Calculated properties

rhombohedral LaOF
functional: HSE03
calculated band gap: 5.65 eV

monoclinic ordered In₀.₂₅Al₀.₇₅P₀.₅Sb₀.₅ (Pm, #6)
functional: PBE
remark: doubtful: the gap is so narrow that the bands may be crossed or inverted
calculated band gap: 0.08 eV

orthorhombic Ba₂LaTaO₆ (Pmm2, #25)
functional: HSE06@PBE
calculated band gap: 4.52 eV

TiSnSSe₃, two-dimensional (2D) nanosheet, uniaxially strained by +2% along a shortest lattice vector
functional: HSE06
calculated band gap: 0.00 eV

orthorhombic Hf₂GeO₆ (Immm, #71)
functional: PBE0
calculated band gap: 3.01 eV

trigonal ordered CuCl₀.₅Br₀.₅ (P3m1, #156)
functional: HSE06
calculated band gap: 2.30 eV

orthorhombic CoAg₂Cu (Ama2, #40), uniaxial strain ε = +1% along [010]
functional: PBE
calculated band gap: 0.00 eV

Cs2Pb2Cl3Br3 (P-4m2)
functional: rSCAN
calculated band gap: 2.01 eV
observed: CsPbBr1.5Cl1.5 (alloy, Pnma): band gap 2.72 eV

trigonal ordered GaSe₀.₆₂₅S₀.₃₇₅ (P3m1, #156)
functional: r2SCAN+D3(BJ)-ATM
calculated band gap: 1.32 eV

wurtzite Si₀.₅Ge₀.₅ (P6₃mc, #186), -2.25% axial strain along [1-100] at fixed cross-section
functional: GFN1-xTB (tight binding)
calculated band gap: 0.24 eV
observed: Si0.5Ge0.5 (alloy, amorphous): optical gap 1.45 eV (film, hydrogenated a-Si,Ge:H, about 50 at.% Ge, glow discharge, Tauc plot)

trigonal Ga₂AlN₃ (P3m1, #156)
functional: LDA
calculated band gap: 2.46 eV
observed: Ga2AlN3 (alloy, P63mc): band gap 4.09 eV (film, photoluminescence peak)

orthorhombic LiTaO₃ (Cmcm, #63)
functional: GW (G0W0@PBE)
calculated band gap: 5.73 eV
observed: LiTaO3 (R3c): band gap 4.53 eV (powder, diffuse reflectance)